Simulation summary

compound & space group & case & method & remark & result & observed \\
\hline
Nb$_{3}$VAu$_{2}$ & Amm2 & - & PET-OMat-S (machine-learned potential) & - & bulk modulus B 167 GPa & - \\
(001) BaY$_{3}$Ru surface & Pmma & d$_{slab}$ = 6.6 Å & HISS & - & calculated bandgap energy 0.0 eV & - \\
WMo2VS8 & P3m1 & As substituting for S (site 4 of 8), 1 in 24 & PBEsol+DMFT & - & largest paramagnetic-state d-shell local moment at long times 0.499 μB; max. instantaneous d moment 1.831 μB & - \\
ilmenite-type MgGeO$_{3}$ & R-3 & - & B3LYP & - & calculated widest band gap in the vicinity of the Fermi level 6.011 eV; calculated E$_{gap}$ (HOMO-LUMO) 6.011 eV & MgGeO3 (Pbca): optical gap 5.68 eV (polycrystal, 295 K, diffuse reflectance) \\
fergusonite LuNbO$_{4}$ & C2/c & substitutional Au impurity at the Nb site (AuNb), sublattice concentration 1/4 & HSE06 & - & substitution energy 12.7 eV & - \\
(110) Cu$_{2}$SnSSe$_{2}$ surface & Cmc2$_{1}$ & d$_{slab}$ = 17.6 Å & optPBE-vdW & - & calculated direct band gap 0.187 eV & - \\
(110) HfTi$_{4}$C$_{5}$ surface & C2/m & d$_{slab}$ = 8.8 Å & HISS & - & work function Φ 4.0 eV & - \\
Sc$_{3}$ZrCo$_{8}$ & R3m & neutral vacant Sc site (VSc) (next to 12 Co, 3 Sc and 1 Zr), supercell size: 36 atoms & r2SCAN & - & spin polarization around the Fermi energy -46.86 %; net spin magnetisation per cell 25.02 μB; largest on-site spin moment 1.592 μB & - \\
tetragonal BiOCl & P4/nmm & neutral Cl vacancy, 24-atom cell & r²SCAN+D3(BJ) & - & net spin magnetisation per cell 0.994 μB; largest on-site spin moment 0.063 μB & - \\
Ga$_{6}$P$_{2}$AsSb$_{3}$ & P3m1 & neutral Sb-on-P antisite (SbP) (site 1 of 2), pure-element reservoirs, 36-atom supercell & LDA & doubtful: it includes the strain energy of another functional's geometry & formation energy E$_{f}$ 0.2 eV & - \\
RuZnO4 & P2/c & (001) surface, 7.5 Å film & LDA & doubtful: it includes the strain energy of another functional's geometry & surface energy per unit area 1.5 J/m² & - \\
(11-20) TiVN surface & P3m1 & d$_{slab}$ = 5.8 Å & r2SCAN & doubtful & calculated bandgap energy 0.0 eV & - \\
(100) β-TiCu$_{4}$ surface & - & d$_{slab}$ = 6.7 Å & r²SCAN+D3(BJ) & - & calculated bandgap energy 0.0 eV & - \\
Li2CaThTe4 & P2/m & neutral Cu interstitial, 32-atom cell & r2SCAN & - & calculated widest band gap in the vicinity of the Fermi level 1.360 eV; calculated E$_{gap}$ (HOMO-LUMO) 0.000 eV & - \\
(100) LaZn$_{3}$Si surface & I4mm & d$_{slab}$ = 4.2 Å & PBEsol & - & electronic density of states near the Fermi level (within about 0.2 eV) 0.690 states/eV per atom & - \\
(001) YNi$_{4}$P$_{2}$ surface & P4$_{2}$/mnm & d$_{slab}$ = 7.1 Å & MVS & - & electronic density of states near the Fermi level (within about 0.2 eV) 0.954 states/eV per atom & - \\
ScAuGa & P6$_{3}$/mmc & neutral Au-on-Ga antisite (AuGa), pure-element reservoirs, 36-atom supercell & r²SCAN+D3(BJ)-ATM & doubtful & formation energy E$_{f}$ 0.2 eV & - \\
Zn2SnGeAs4 & I-4 & (100) surface, 11.5 Å film & HSEsol & - & calculated bandgap energy 0.9 eV & - \\
(110) half-Heusler ScPtSn surface & - & d$_{slab}$ = 4.5 Å & PBEsol & - & electronic density of states near the Fermi level (within about 0.2 eV) 1.244 states/eV per atom & - \\
RbBiF6 & R-3 & (11-20) surface, 11.7 Å film & TM & doubtful: it includes the strain energy of another functional's geometry & surface energy per unit area 0.2 J/m² & - \\
Ga$_{2}$AlAsSb$_{2}$ & P2 & substitutional Sn impurity at the Sb site (SnSb) (site 3 of 3), sublattice concentration 1/8 & mBJ & doubtful & net spin magnetisation per cell 0.314 μB; largest on-site spin moment 0.101 μB & - \\
Ti$_{2}$Ru$_{3}$Ni$_{2}$Al$_{3}$ & P4mm & substitutional Pd impurity at the Ni site (PdNi) (next to 4 Al, 4 Ni, 2 Ru and 4 Ti), sublattice concentration 1/8 & PBEsol & - & substitution energy -0.3 eV & - \\
HfTi$_{2}$Te$_{5}$Se & Cc & - & r²SCAN+D3(BJ) & - & density 6.648 g/cm^3; average distance from each atom to its closest neighbor 2.689 Å; unit-cell parameter a 6.603 Å; b-axis lattice constant 11.41 Å; unit cell dimension c 13.15 Å; β (conventional cell) 90.27 degrees & - \\
(110) MgLaAgIn surface & F-43m & d$_{slab}$ = 10.3 Å & r²SCAN+SOC & - & work function Φ 3.5 eV & - \\